At the PBE level, Bi_Se in a sheet of WSSe (with 8.33% bismuth) (remark: doubtful) shows a workfunction of 4.76 eV.
At the WC level, Ca3Ag3PSb2 (P-6) (remark: doubtful: it includes the strain energy of another functional's geometry) shows a heat of formation of -0.77 eV atom⁻¹.
At the HSE06@PBE level, Sr2LaRuO6 (R-3) shows a net magnetization of 0.30 Bohr magnetons per atom.
According to PBEsol, W_Li in LiNiZn2 (Fm-3m) (with 12.5% tungsten) has a cell length a of 5.798 angstrom, an average nearest-neighbor distance at the 8-coordinate dopant site of 2.621 angstrom and a relative change in mean atomic volume of 0.876 %.
At the PBE level, the (111) surface of PtIn2 (Fm-3m) (14.9 Å film) shows an avg. NN distance r_NN of 2.790 angstrom, a film thickness t from the outermost nuclear positions of 13.06 angstrom and a closest atom–atom distance of 2.774 angstrom.
At the PBEsol level, Sr3GaP3 (Cmce) shows a cell length a of 18.63 angstrom, a cell parameter along the b axis of 6.345 angstrom and a cell parameter along the c axis of 12.31 angstrom. When it is measured, a = 18.787, b = 6.387, c = 12.403 Å (200 K, diffraction, on the paper's own axes).
According to r²SCAN+rVV10, a sheet of SnO (Pmn21) (4 layers) has a VBM depth below vacuum of 5.23 eV. When SnO (P4/nmm) is measured, the ionisation energy is 4.65 eV (film, p-type, measured in air, photoelectron spectroscopy in air).
At the PW91 level, L11 NiCu shows a net magnetization of 0.08 Bohr magnetons per atom.
According to HSE06, KSbO2(001) (C2/c) (t_film = 11.5 Å) has a computed smallest direct gap of 2.864 eV.
According to PET-OMAD-S (machine-learned potential), GaAlP2(11-20) (R3m) (t_film = 5.8 Å) has an E_surf of 0.99 J m⁻².
At the PBEsol level, Si_In in HgIn (R-3m) (12.5% Si doping, +2.4% biaxial strain in the (0001) plane) shows a cell length a of 3.683 angstrom, a cell parameter along the c axis of 12.43 angstrom, an average nearest-neighbor distance at the 6-coordinate dopant site of 2.813 angstrom and a relative change in mean atomic volume of -3.053 %.
According to PBEsol, Fe2GeSi(010) (Pmn21) (t_film = 5.5 Å) has a workfunction of 4.83 eV.
At the PBEsol level, an ultrathin sheet of HfS2 shows a VBM depth below vacuum of 6.90 eV.
At the PBE level, In2GaAlN4(11-20) (R3m) (t_film = 5.0 Å) (remark: doubtful: it includes the strain energy of another functional's geometry) shows an E_surf of 1.41 J m⁻².
At the PBE0@PBE level, the (010) surface of LaYO3 (P21/m) (7.5 Å film) shows a computed band gap of 5.03 eV.
At the r²SCAN+D3(BJ) level, 4H-SnS2 (P63mc) shows a computed smallest direct gap of 1.886 eV. When SnS2 (CdI2 type, P-3m1) is measured, the smallest direct gap is 2.88 eV (single crystal, forbidden direct transitions, optical absorption).
According to LDA, PbHgSe2 (R3m) (remark: doubtful) has a m_e* of 0.37 m₀.
According to WC, GaB3P4 (P-43m) has a computed band gap of 0.24 eV.
At the PBEsol level, Ti3Co3Si2Ge (P-6) shows a density of states N(E) averaged over approximately E_F ± 0.4 eV of 0.740 states/eV per atom.
At the PBEsol level, HfAl3 (C2/m) shows a cell length a of 5.607 angstrom, a cell parameter along the b axis of 5.608 angstrom and a cell parameter along the c axis of 8.986 angstrom.
According to LDA, MnInV2O8 (C2/m) has a density of 4.584 g cm⁻³, an avg. NN distance r_NN of 1.733 angstrom, a cell length a of 8.159 angstrom, a cell parameter along the b axis of 5.581 angstrom, a cell parameter along the c axis of 6.360 angstrom and a lattice angle β of the conventional cell of 91.45 degrees.
According to LDA, BeCd4Se2Te3 (Cm) has a directionally averaged hole effective mass (harmonic mean) of 0.161 m₀.
At the PBEsol+D3(BJ) level, V_Te⁰ in Te-I (27-atom simulation cell, +1% equibiaxial strain parallel to (0001)) (remark: doubtful) shows a net spin magnetic moment per cell of 0.010 μB.
According to PBEsol, CoPtSi2(001) (P21) (t_film = 14.1 Å) has an E_surf of 1.27 J m⁻².